When CdSb (Pbca) is measured, the volume is 28.46 Å³/atom (diffraction). When CdSb [Pbca, no. 61] is calculated with optB88-vdW, the volume is 30.0 Å³ per atom.

When CuCl2 (C2/m) is measured, the volume is 21.92 Å³/atom (diffraction). We ran PBE0 on tolbachite (CuCl2) and found that its volume is 26.6 Å³ per atom.

Experiment gives Cd (P63/mmc) a volume of 21.59 Å³/atom (diffraction). We ran r2SCAN+D4 on hcp Cd and found that its volume is 21.7 Å³ per atom.

In experiments on EuSe (Fm-3m), the volume is 29.66 Å³/atom (diffraction). When rocksalt EuSe is calculated with vdW-DF-cx, the volume is 27.0 Å³ per atom.